triclinic GeAsS (P1̄, no. 2)
functional: TASK
calculated energy gap: 1.1 eV

C14 MoBe₂ (P6₃/mmc, no. 194)
functional: r2SCAN+rVV10
net magnetization: 0.0 μ_B/atom

monoclinic Sr₂Ho₃Se₆(101̄) surface (C2/m, no. 12)
functional: r2SCAN+rVV10
surface energy γ: 0.6 J m⁻²

Sr6Nb7O21 (R-3)
functional: r2SCAN
B_0: 194 GPa

chalcopyrite CuGaTe₂
functional: HSE06
calculated smallest direct band-gap energy E_g,dir: 1.39 eV
calculated E_gap with SO coupling: 1.14 eV
measured: band gap = 1.23 eV (chalcopyrite), band gap = 1.2 eV

cubic Sc₆Ir₂O (Fm3̄m, no. 225)
functional: r2SCAN, with independent particles
film k at 248 nm: 2.13
Re(ñ) of the film at 248 nm: 1.73

triclinic TlSnSe₃ (P1̄, no. 2)
functional: phonons at Γ and the response to a field (r2SCAN+rVV10)
static dielectric constant used in AMSET: 21.0
effective polar optical phonon energy ħω_po: 12 meV

TaN (P-62m)
functional: the Boltzmann equation for a metal (on r2SCAN's electron-phonon coupling, with PBEsol's spin-orbit correction)
electronic mean free path ℓ at T = 300 K from r²SCAN, with any spin–orbit coupling correction included: 32.1 nm
phonon contribution to the electrical resistivity at 300 K: 12.14 uOhm cm
r2SCAN square-wire resistivity ρ (w = 8 nm, T = 300 K, any SOC correction included): 31.3 uOhm cm
r2SCAN Drude scattering time τ of electrons at 300 K, including any SOC correction: 39.4 fs
r2SCAN electrical resistivity anisotropy ratio (max/min, including any SOC correction): 1.03
r2SCAN electron-phonon resistivity at 300 K in the lowest-resistivity direction, including any SOC correction: 12.05 uOhm cm
measured: resistivity = 128 μΩ cm (ε)

trigonal YSc₂N₃ (P3̄m1, no. 164)
functional: AMSET without the carriers' screening of phonons (r2SCAN's bands fitted to HSE06's, with spin-orbit coupling)
electron mobility at 300 K (AMSET): 695 cm2/V·s
peak n-type thermoelectric power factor S²σ at 300 K from AMSET: 26.9 μW/(cm K²)
Seebeck coefficient calculated with AMSET at 300 K and an electron concentration of 10¹⁹ cm⁻³: -194 μV/K
maximum n-type thermoelectric figure of merit at 300 K for an assumed κ_L: 0.71
electron mobility μ_e at 300 K along the second-highest-mobility axis (AMSET): 692 cm2/V·s
Fröhlich scattering rate for electrons in the pristine material at 300 K: 9.6 per ps

La3MgO (Pm-3m)
functional: r2SCAN
ΔE_f: -1.3 eV/atom

Fe21O23 (P1)
functional: r2SCAN+U with the gap of HSE06, with independent particles
film k at 365 nm: 0.26
Re(ñ) of the film at 365 nm: 2.57

GaCrO3 (R-3), temperature: 600
functional: r2SCAN+U
remark: without scattering by spins
largest eigenvalue of κ_lat (r2SCAN+U, phonon BTE, T = 600 K): 7.97 W/m·K
average lattice thermal conductivity of the isotopically pure crystal at 600 K (BTE, r2SCAN+U): 7.74 W/m·K
BTE-calculated LTC along the a axis at 600 K using r2SCAN+U: 7.58 W/m·K
b-axis κ_L at 600 K from the phonon BTE with r2SCAN+U: 7.58 W/m·K
phonon thermal conductivity in the c direction at 600 K from the BTE with r2SCAN+U force constants: 7.97 W/m·K

orthorhombic K₂Au₃ (Immm, no. 71)
functional: r2SCAN
ΔE_f: -0.4 eV/atom

hexagonal AgAlO₂ (P6₃/mmc, no. 194)
functional: a thermal average over PBEsol's bands (fitted to HSE06's)
electron conductivity effective mass (HSE06): 0.532 m₀

tetragonal CuHg₂AlSe₄ (I4̄, no. 82)
functional: r2SCAN+rVV10
κ_L along the highest-κ direction at 300 K (r2SCAN, BTE): 0.69 W/m·K

orthorhombic Al₅Sb₃Te₃ (Pmm2, no. 25)
functional: HSE06
ΔE_f: -0.4 eV/atom

monoclinic BaSe₂S (P2₁, no. 4), temperature: 900, bands: hse06, carriers: electrons, doping: 19
functional: AMSET without the carriers' screening of phonons (r2SCAN's bands fitted to HSE06's, with spin-orbit coupling)
Seebeck coefficient calculated with AMSET at 900 K and an electron concentration of 10¹⁹ cm⁻³: -470 μV/K
peak n-type thermoelectric power factor S²σ at 900 K from AMSET: 6.1 μW/(cm K²)
maximum n-type power factor along the best axis at 900 K (AMSET): 9.0 μW/(cm K²)
n-type power factor anisotropy at 900 K (AMSET, best-axis peak over worst-axis value at the same doping): 1.9
maximum n-type thermoelectric figure of merit at 900 K for an assumed κ_L: 0.41

hexagonal Sc₃Hf₂Sb₃ (P6₃/mcm, no. 193)
functional: r2SCAN+rVV10
net magnetization: 0.0 μ_B/atom

trigonal LiZnInF₆ (P321, no. 150)
functional: r2SCAN
ΔE_f: -2.8 eV/atom

TaNb4C4 (C2/m)
functional: r2SCAN
net magnetization: 0.0 μ_B/atom

cubic Ti₃InC₄ (Pm3̄m, no. 221)
functional: r2SCAN
relative width of the superconducting gap distribution on the Fermi surface in r2SCAN, with any spin-orbit coupling correction: 86 %
clean-limit London penetration depth (r2SCAN, with any spin-orbit correction): 52 nm
clean-limit coherence length (r2SCAN, with any SOC correction): 501 nm
λ⟨ω²⟩ (r2SCAN, with any SOC correction): 737 meV²
logarithmic moment ω_log of the Eliashberg spectral function at the r2SCAN level, after any spin-orbit correction: 29.2 meV
thermodynamic critical magnetic field at 0 K: 10 mT

triclinic TlGeF₃ (P1, no. 1)
functional: r2SCAN+rVV10
calculated smallest direct band-gap energy E_g,dir: 3.56 eV

orthorhombic LiMnTiO₄ (Imma, no. 74), gap: HSE06, wavelength: 589, thickness: 50
functional: r2SCAN+U with independent particles and HSE06's gap
difference in optical absorption threshold between polarizations: 0.04 eV
absorption coefficient at 589 nm: 0.00 per μm
theoretical maximum solar cell efficiency for a film 50 nm thick: 3.5 %
independent-particle electronic dielectric constant: 4.51

cubic SrTiO3 (Pm-3m)
functional: HSE06
calculated smallest direct band-gap energy E_g,dir: 3.73 eV
density ρ: 5.16 g cm⁻³
energy above the lowest-energy combination of other phases: -35 meV per atom
measured: smallest direct gap = 3.74 eV (photoelectrolysis quantum efficiency), density = 5.13 g/cm³ (synthetic)